How well do first-principles methods describe Ca2Pt3O8 (R-3m)?

Lattice constant a
- calculated, PBE: 6.293 Å
- calculated, LDA: 6.192 Å
- expt.: 6.196 Å (diffraction)

Volume
- calculated, LDA: 12.79 Å³/atom
- calculated, HSE06: 13.09 Å³/atom
- calculated, SevenNet-0 (machine-learned potential): 13.68 Å³/atom
- calculated, r2SCAN: 13.21 Å³/atom
- calculated, WC: 13.17 Å³/atom
- calculated, PBE: 13.58 Å³/atom
- calculated, r2SCAN+rVV10: 13.07 Å³/atom
- expt.: 13.13 Å³/atom (diffraction)

Lattice constant c
- calculated, LDA: 15.02 Å
- calculated, PBE: 15.44 Å
- expt.: 15.404 Å (diffraction)